DFT results

r2SCANh run on D022 Pt3V (No. 139) finished: volume = 14.7 Å³ per atom [experiment: volume 14.36 Å³/atom (diffraction)]
vdW-DF-cx run on LiFePO4 (lithium iron(II) phosphate) (No. 62) finished: energy of formation = -2.00 eV per atom [experiment: formation enthalpy -1616 kJ/mol (high-temperature drop calorimetry)]
PBE0 run on CdMoTeO6 (cadmium telluromolybdate) (No. 113) finished: computed band gap = 5.27 eV [experiment: band gap 3.59 eV (tetragonal)]
HSEsol run on Ag2GeS3 (No. 36) finished: energy of formation = -0.31 eV per atom [experiment: formation enthalpy -198 kJ/mol (298 K, EMF)]
r2SCANh run on type-I clathrate Au3Ba4Ge20 finished: energy of formation = -0.36 eV per atom
QSGW with the vertex run on CdI2-type GeI2 (P-3m1), on the r2SCAN+rVV10 structure finished: computed band gap = 2.84 eV [experiment: band gap 2.59 eV (optical measurement)]
revPBE+D3 run on LiZnP (lithium zinc phosphide) (No. 216) finished: lattice constant a = 5.584 Å [experiment: a = 5.756 Å (powder)]
BEEF-vdW run on C15 Al2Sc (No. 227) finished: lattice constant a = 7.566 Å [experiment: a = 7.579 Å (MgCu2 type)]